DFT results

ordered In0.25Ga0.75Sb in #160, in the unit cell of InAl3Sb4
functional: PBE
remark: without LO-TO splitting
highest zone-center phonon: 201 cm⁻¹

fluorite thorium oxide
functional: r²SCAN
remark: without LO-TO splitting
highest zone-center phonon: 451 cm⁻¹
experimental value: highest zone-centre phonon = 465.7 cm⁻¹ (Raman)

NaAg4I5 in #12
functional: GFN1-xTB (tight binding)
remark: without LO-TO splitting
highest zone-center phonon: 169 cm⁻¹

ordered Ba0.5Sr0.5TiO3 in #38
functional: r²SCAN
remark: without LO-TO splitting
highest zone-center phonon: 722 cm⁻¹